Ti2Pt2GeSi [R3m], (11-20) facet, t_film = 4.2 Å by GGA-PBEsol => surface energy per unit area 2.09 J m-2
4H-carborundum [P63mc], (10-10) facet, H-terminated 8.1 Å slab by WC => computed lowest direct bandgap 2.681 eV; vs lab value: bulk SiC (cubic, F-43m): smallest direct gap 6.0 eV (300 K)
Hf2ZrSe3S3, nanosheet by GGA-PBEsol => average in-plane Young's modulus Y2D 72.34 N/m
intermetallic RuIr, film with its surfaces parallel to the (110) planes, film thickness ~8 Å, {100}-oriented with respect to the parent cubic axes, Ni in place of the outermost Ir by GGA-PBE => N(E) within ~0.2 eV of EF 1.431 states/eV per atom
ilmenite-type LiNbO3 [R-3], (0001) surface, 4.6 Å film by MACE-MPA-0 (machine-learned potential) => surface energy per unit area 0.36 J m-2
antimony sulphoiodide [P21/m] by GGA-PBEsol => enthalpy of formation -0.43 eV/atom; vs lab value: SbSI (phase not stated): formation enthalpy -25.4 kcal/mol (vapour pressure measurement)
Si7C3Ge4 [R3m], phosphorus replacing germanium (next to 4 Si), doped with 25% phosphorus by GFN1-xTB (tight binding) => N(E) within ~0.4 eV of EF 0.214 states/eV per atom
Nb2Mo2Ge3Si5 [Amm2], neutral silicon monovacancy (next to 1 Ge, 3 Mo, 2 Nb and 4 Si), 36-atom simulation cell by DFT-LDA => N(E) within ~0.4 eV of EF 0.417 states/eV per atom
MgCdZn4O6 (magnesium cadmium zinc oxide) [P3m1], neutral zinc monovacancy (site 2 of 4), 36-atom simulation cell, with respect to the elemental phases by SevenNet-0+D3(BJ) (machine-learned potential) => E_f 5.30 eV
MgHfAs2 (magnesium hafnium arsenide) [I-42d] by GGA-PBEsol => elastic stiffness constant C33 64.31 GPa, elastic stiffness constant C44 13.23 GPa, highest Γ-point phonon frequency of the simulation cell 246.9 cm-1, ν_VRH 0.412, polycrystalline longitudinal elastic wave velocity vl 3.620 km s⁻¹, polycrystalline shear wave velocity 1.401 km s⁻¹
Al3P2As [P3m1], (11-20) facet, t_film = 5.9 Å by r2SCAN meta-GGA => ionisation energy 5.70 eV
GeSi2 [C2/m] by PET-OMAD-S (machine-learned potential) => average volume per atom 20.8 Å³ per atom
molybdenum(IV) telluride [P21/m] by r²SCAN+rVV10 (remark: doubtful: it includes the strain energy of another functional's geometry) => enthalpy of formation -0.27 eV/atom; vs lab value: formation enthalpy -0.2902 eV/atom (powder, 298.15 K, quoted from O'Hare and Hope)
intermetallic WMo5 [P2/m] by GGA-PBEsol => unit-cell parameter a 2.715 angstrom, cell parameter along the b axis 4.438 angstrom, unit-cell edge length c 7.668 angstrom, calculated density 11.93 g/cc, average nearest-neighbor distance 2.709 angstrom, β (conventional cell) 90.07 °
AlGa3Sb3Bi [Pmm2] by GGA-PBEsol => enthalpy of formation -0.06 eV/atom
MoReS4 [C2/m], sheet, 3 layers by r²SCAN+D3(BJ)-ATM => work function φ 4.57 eV
intermetallic Sr4Al3InSn4 [P3m1] by LAK (remark: doubtful: it includes the strain energy of another functional's geometry) => enthalpy of formation -0.42 eV/atom
intermetallic PtNiAl3 [P3m1], (11-20) facet, t_film = 8.3 Å by GGA-PBE => average nearest-neighbor distance 2.470 angstrom, geometric slab thickness excluding atomic radii 6.295 angstrom, minimum nearest-neighbour distance 2.411 angstrom
Si2CGe [Pmn21] by GGA-PBE => unit-cell parameter a 3.541 angstrom, cell parameter along the b axis 7.170 angstrom, unit-cell edge length c 4.993 angstrom, calculated density 3.688 g/cc, average nearest-neighbor distance 2.032 angstrom, minimum nearest-neighbour distance 1.902 angstrom
LiMnNbO4 [P4322], F substituting for O (site 1 of 2), 1 in 16 by GGA-PBE => unit-cell parameter a 6.165 angstrom, unit-cell edge length c 8.689 angstrom, mean dopant–nearest-neighbour distance 2.042 angstrom, relative change in volume per atom 0.282 %
dichromium tritelluride [R-3] by GGA-PBE => N(E) within ~0.4 eV of EF 0.333 states/eV per atom, spin polarization near the Fermi level 29.62 %, largest on-site spin moment 3.192 Bohr magnetons; vs lab value: Cr2Te3 (trigonal, Cr-deficient NiAs-type, P-31c): ordered moment 2.6 μB (for Cr, neutron diffraction)
hexagonal LaCl3 [P63/m] by r2SCAN meta-GGA => unit-cell parameter a 7.535 angstrom, unit-cell edge length c 4.373 angstrom; vs lab value: a = 7.483, c = 4.375 Å
boron nitride, film with its surfaces parallel to the (110) planes, approximately 9 Å thick, with In on the outermost B sites by AM05 => work function φ 4.03 eV
Hf4Te3SO20 [Pm] by DFT-LDA => hole effective mass (harmonic mean over directions) 1.829 m₀
WMoS2Se2 [P-6m2], neutral S interstitial, 24-atom cell by PBE+D3(BJ) => largest host-atom relaxation distance 0.971 angstrom
PtS2 [P-3m1], sheet, 5 layers by rev-vdW-DF2 => electron effective mass 0.36 m₀
Ga2CS [R3m] by PET-OMAD-S (machine-learned potential) => enthalpy of formation -0.07 eV/atom
SnGeSi [P3m1], As substituting for Ge (next to 1 Ge and 3 Sn), 1 in 8 by PET-MAD-S 1.6 (machine-learned potential) => substitution energy -0.10 eV
Al5InN6 (aluminum indium nitride) [C2/m] by r2SCAN meta-GGA => average volume per atom 9.1 Å³ per atom
LiS [P63/mmc] by GGA-PBE => average volume per atom 16.5 Å³ per atom
fergusonite yttrium orthoniobate, neutral oxygen monovacancy (4-fold site), 24-atom simulation cell, with respect to the elemental phases by optB86b-vdW (remark: doubtful: it includes the strain energy of another functional's geometry) => E_f 6.09 eV
Hf4CN3 [Pm-3m] by PET-OMAD-S (machine-learned potential) => enthalpy of formation -1.76 eV/atom